Computed values

PBEsol run on Ag-Zn compound AgZn in P4/mmm finished: volume per atom = 15 Å³/atom [experiment: AgZn (Pm-3m): volume 15.72 Å³/atom (diffraction)]
MACE-MPA-0 (machine-learned potential) run on CrFeB8 in P2/m finished: volume per atom = 7 Å³/atom
PBE run on anatase TiO2 in I4_1/amd finished: volume per atom = 12 Å³/atom [experiment: volume 12.01 Å³/atom (diffraction)]
PBE+D3(BJ) run on SnSiSe4 in P-3m1 finished: volume per atom = 23 Å³/atom
PBEsol run on AlAsO4 in I-4, -2% strain applied along the [001] axis finished: volume per atom = 16 Å³/atom [experiment: unstrained AlAsO4 (P3121): volume 13.63 Å³/atom (293 K, diffraction)]
CHGNet 0.3.0 (machine-learned potential) run on lead zirconium tin oxide Pb3Zr2SnO9 in P4/mmm, pressurized to 3 GPa finished: volume per atom = 14 Å³/atom
PBEsol run on Ga5P2As2Sb in Cm, biaxial ε_∥ = -3%, (001) plane finished: volume per atom = 22 Å³/atom
PBEsol run on lithium scandium fluoride LiScF4 in R-3m finished: volume per atom = 11 Å³/atom
PET-OMat-S (machine-learned potential) run on Ru-Cu-Al compound Ru5Cu2Al3 in P2/m, pressurized to 5 GPa finished: volume per atom = 13 Å³/atom
PET-OMat-S+D3(BJ) (machine-learned potential) run on lithium tantalum niobium oxide Li2TaNbO6 in R3 finished: volume per atom = 11 Å³/atom
PBEsol run on Ti2NaCAs in P4mm, -1.2% strain applied along the [100] axis finished: volume per atom = 19 Å³/atom
PBE run on B2 AlNi, pressurized to 12 GPa finished: volume per atom = 11 Å³/atom [experiment: AlNi (Pm-3m) at ambient pressure: volume 11.96 Å³/atom (diffraction)]
PBE run on TaW3 in R-3m finished: volume per atom = 17 Å³/atom
PET-OMAD-S (machine-learned potential) run on Pb7Ge3Sn4 in R3m, pressurized to 1.5 GPa finished: volume per atom = 34 Å³/atom
PBEsol run on yttrium niobium oxide YNbO4 in Cmmm finished: volume per atom = 13 Å³/atom [experiment: YNbO4 (C2/c): volume 12.22 Å³/atom (diffraction)]
MACE-MPA-0 (machine-learned potential) run on tantalum nitride Ta8N5 in P4/mmm finished: volume per atom = 13 Å³/atom